crystal	symmetry	system	theory	remark	result	experiment
V2CePbO8	I-4, no. 82	-	r2SCAN+U	-	ρ 6.17 g cm⁻³; ΔE vs. competing phases 9 meV per atom	-
Nb2CaO6	C2/m, no. 12	-	DFT (r2SCAN)	-	E_form -3.11 eV atom⁻¹	Nb2CaO6 (Pbcn): formation enthalpy = -2664 kJ/mol (powder, 298.15 K)
Zr2Se3	C2/m	(131) surface	DFT (r2SCAN)	-	E_vac − E_F 3.88 eV	-
Hf5N2 (22-1) surface	C2/c, no. 15	-	DFT (r2SCAN)	-	E_vac − E_F 3.98 eV	-
Ni6Si2B	P-62m	-	DFT (r2SCAN)	-	elastic shear modulus 87 GPa; Young's modulus 233 GPa	-
Sc5GeSe5	C2/m	(010) surface	RPBE	on (010), O next to Sc, H to Ge and Sc	RPBE activation energy for H2O dissociation from the gas phase 0.15 eV; RPBE energy barrier for H2O dissociation from the molecularly adsorbed state 0.67 eV; H2O dissociation TS energy (RPBE) 0.15 eV; E_ads(dissociated H2O, adjacent fragments, RPBE) -0.58 eV	-
ZrZn8Ag16Si7O32	P1, no. 1	-	r2SCANh	-	E_form -1.64 eV atom⁻¹	-
CsScO2	Fd-3m	-	DFT (r2SCAN)	-	E_form -2.84 eV atom⁻¹	-
Ti3GeO8 (101) surface	C222, no. 21	-	DFT (r2SCAN)	about 1.0 eV less on a face of like energy	electron affinity (semilocal DFT) 4.77 eV; ionisation energy I at the semilocal level 7.57 eV	-
AlGaCu2Se4	I-4, no. 82	-	derived from a search for surface states (r2SCAN)	may differ on a face or cut of like energy	surface-to-bulk band gap ratio (semilocal DFT) 100 %	-
BeHgS2	I-42d, no. 122	-	hybrid DFT (HSE06)	-	E_form -0.68 eV atom⁻¹	-
YRbS4	P4/nbm, no. 125	-	r2SCAN+rVV10	-	V/N 23.9 Å³ per atom	-
2H-MnBaO3	P63/mmc, no. 194	-	DFT (r2SCAN)	-	E_form -2.62 eV atom⁻¹	-
Sc2Se3	Fddd, no. 70	bromine interstitial (Br_i)	the study of a defect (r2SCAN, against HSE06's band edges)	-	defect formation energy for a midgap Fermi level, minimized over the allowed atomic chemical potentials 2.57 eV; formation energy of the interstitial with the Fermi level at midgap, referenced to the pure element 1.49 eV	-
Mg2C3	C2/m, no. 12	helium interstitial (He_i)	DFT (r2SCAN)	-	E_b of one added He atom -1.72 eV; effective volume of one added helium atom 7.6 Å³; change in total magnetic moment of the cell on adding one He atom 0.00 μB	-
GaCuSeS (110) surface	I212121, no. 24	-	band alignment (HSE06, as a correction to r2SCAN+rVV10)	-	minimum band offset relative to CdTe (HSE06) 0.07 eV; HSE06 valence band offset (hole barrier) from CdTe at the most stable surface 0.07 eV; HSE06 CBO vs. CdTe at the lowest-energy facet 0.14 eV	-
InZn2AgS4 (102) surface	I-4, no. 82	-	DFT (r2SCAN)	-	E_surf 0.50 J/m2	-
MAB phase AlMn2B2 (010) surface	Cmmm, no. 65	-	PET-MAD	-	E_ads(CH4, molecular) (MLIP energies and geometries) -0.46 eV	-
Bi8Te3	R-3m, no. 166	-	r2SCAN+rVV10	-	E_form -0.12 eV atom⁻¹	-
γ-MgH2	Pbcn	-	r2SCAN+rVV10	-	V/N 9.8 Å³ per atom	MgH2 (P42/mnm): volume = 10.27 Å³/atom (diffraction)
Bi2Pb2Se5	P-3m1, no. 164	-	the study of doping limits (r2SCAN+rVV10, against HSE06's band edges)	-	n-type doping limit (E_CBM − E_F) 0.04 eV; p-type pinning level E_pin − E_VBM 0.26 eV; larger of the doping-limit offsets E_C − E_lim(n) and E_lim(p) − E_V 0.26 eV	-
BeSiAs2 (120) surface	Pna21, no. 33	-	r2SCAN+rVV10	-	E_surf 1.02 J/m2	-
Sc2Si2O7	P-1	-	DFT (r2SCAN)	-	E_form -3.38 eV atom⁻¹	-
WAs2	C2/m, no. 12	ISPIN = 1	r2SCAN+rVV10	-	ρ 10.96 g cm⁻³; crystal binding energy relative to isolated atoms 4.93 eV atom⁻¹; DOS at E_F 0.337 per eV per atom	-
GaIn7Zn8P8S8	R3m, no. 160	-	B3LYP	-	V/N 23.7 Å³ per atom	-
BaInSb	P4/nmm	-	r2SCAN+rVV10	-	total magnetic moment per atom 0.00 Bohr magnetons per atom	-
PdV6Ge	Pm-3, no. 200	-	DFT (r2SCAN)	-	total magnetic moment per atom 0.00 Bohr magnetons per atom	-
PtGe2	Cmce	-	DFT (r2SCAN)	-	elastic shear modulus 27 GPa; Young's modulus 77 GPa	-
Mn2Nd2BaO7	I4/mmm, no. 139	-	DFT (r2SCAN)	-	K_0 164 GPa	-
Sn5PbCo3	C2/m, no. 12	-	DFT (r2SCAN)	-	elastic shear modulus 45 GPa; Young's modulus 115 GPa	-
V2Nb2BaO11	R-3m, no. 166	-	an optimally tuned hybrid (PBE-based)	-	tuned percentage of short-range HF exchange 21.2 %; Wannier spread Ω of the orbital used for tuning 1.21 Å²	-
IrCa4O6 (11-20) surface	R-3c, no. 167	-	DFT (r2SCAN)	on (11−20), next to Ca and O	E_a(H2* dissociation, r2SCAN) 0.28 eV; r2SCAN H2(g) dissociative chemisorption barrier 0.161 eV; DFT-r2SCAN energy of side-by-side H2 dissociation products -0.07 eV; E_TS for H2 dissociation in r2SCAN 0.16 eV	-